DFT results

ZrV4N5 (space group R-3m); GFN1-xTB (tight binding) (remark: doubtful: it relaxed to a cell whose proportions differ from the given one's by over 8%); C44: 65.69 GPa; Poisson's ratio from the Hill-averaged bulk and shear moduli: 0.306; polycrystalline P-wave velocity: 6.480 km/s; aggregate shear-wave velocity VS: 3.426 km/s; Debye temperature derived from elastic moduli: 555.0 K
KBiTi2O6 (space group C2/m); DFT (PBE); ΔEf: -2.41 eV atom⁻¹
InAu4P (space group F-43m); DFT (PBEsol) (remark: doubtful); DOS within ~0.2 eV of EF: 0.384 states/eV per atom
In2Sr2O5 (space group Ima2), with the lattice vectors of Ba2In2O5; r2SCAN meta-GGA (remark: doubtful); hole effective mass (harmonic mean over directions): 0.742 m_0
ordered GaTe0.5Se0.5 (space group R3m), under biaxial strain of -1.5% in the (0001) plane; PBE+D3(BJ); energy difference ΔE with respect to the unstrained lattice: 3.898 meV/atom; avg. in-plane stress (+ = tension): -1.478 GPa
SnGeSeS3 (space group P1), -0.5% uniaxial strain along [001]; DFT (PBE); effective mass of electrons: 0.32 m_0
In2PI (space group R3m); PBE+D3(BJ); hole effective mass (harmonic mean over directions): 0.490 m_0
ZnSnO2 (space group R3m); DFT (PBE) (remark: doubtful: it includes the strain energy of another functional's geometry); ΔEf: -1.06 eV atom⁻¹
ZrSiO4 (space group C2), pressurized to 4 GPa; DFT (PBEsol); density: 3.632 g/cm³; average distance from each atom to its closest neighbor: 1.700 Å; average nearest-neighbor distance at the 4-coordinate Zr site: 2.012 Å [observed: ZrSiO4 (phase not stated) at ambient pressure: density = 4.7 g/cm³]
SiGe7 (space group P-43m), -1% biaxial strain in the (110) plane; DFT (PBEsol); energy difference ΔE with respect to the unstrained lattice: 2.405 meV/atom; avg. in-plane stress (+ = tension): -1.697 GPa
HfZrSnS6, sheet, -1.2% biaxial strain in its plane; HSE06 hybrid DFT; electron affinity: 5.63 eV
TaScO4 (space group P-4m2); r2SCAN meta-GGA; lowest zone-centre optic mode frequency (negative when imaginary): -139.1 cm⁻¹
BeBrCl (space group Ima2), uniaxial [001] strain of +1%; HSE06@PBE; calculated band-gap energy: 7.02 eV
GaAlBi2 (space group P-4m2), +2% uniaxial strain along [001], other dimensions held; DFT (PBE); lowest zone-centre optic mode frequency (negative when imaginary): 36.67 cm⁻¹
GaIn5P6 (space group Cm); PET-MAD-S 1.6 (machine-learned potential) (remark: without LO-TO splitting); highest-frequency Γ mode without LO–TO splitting: 346 cm⁻¹
ZnCdSSe (space group R3m); DFT (PBE); V/N: 24.8 Å3/atom
MoTa (space group Cmmm), +2.4% shear deformation between [100] and [010]; DFT (PBE); DOS within ~0.2 eV of EF: 0.721 states/eV per atom; ⟨vF⟩: 6.493 10⁵ m/s; energy difference ΔE with respect to the unstrained lattice: 1.456 meV/atom; shearing stress (τ): 1.193 GPa
rocksalt CsCl, under biaxial strain of -2% in the (001) plane; HSE06@PBE; calculated band-gap energy: 6.29 eV [observed: unstrained CsCl (CsCl type, Pm-3m): band gap = 8.3 eV (mostly low-temperature values)]
ordered Ge1.5Si1.5N4 (space group P-6), uniaxial [1-100] strain of -1.5%; DFT (PBEsol); V/N: 11.4 Å3/atom
FeCo2CSn (space group P4/mmm), +3.38% shear strain between [001] and [110]; DFT-LDA; DOS within ~0.2 eV of EF: 0.864 states/eV per atom; maximum site-projected spin moment: 0.000 μ_B
Be2HgSTe2 (space group P3m1); PET-OMat-S (machine-learned potential); Voigt–Reuss–Hill shear modulus: 16.28 GPa; Young's modulus (Voigt–Reuss–Hill average): 43.94 GPa; C11: 56.48 GPa; C12: 36.69 GPa; C13: 38.76 GPa; C33: 122.7 GPa
Cd4TeSeS2 (space group Cm); PW91 (remark: doubtful: it includes the strain energy of another functional's geometry); ΔEf: -0.58 eV atom⁻¹
BN (space group P-6m2); GW (G0W0@PBEsol); calculated band-gap energy: 6.00 eV [observed: optical gap = 6.04 eV (deep-UV cryogenic micro-photoluminescence of the exciton)]
ordered Ta0.5Nb0.5C (space group P-6m2); r²SCAN+SOC; DOS within ~0.2 eV of EF: 0.777 states/eV per atom; ⟨vF⟩: 3.400 10⁵ m/s